Calculated properties

rhombohedral Bi1 Ge2 Sb1 Se5 (#160) | LDA | volume: 25 Å³/atom
CsI3 (R-3m) | HSE06 | volume: 51 Å³/atom [lab value: CsI3 (Pnma): volume = 47.45 Å³/atom (diffraction)]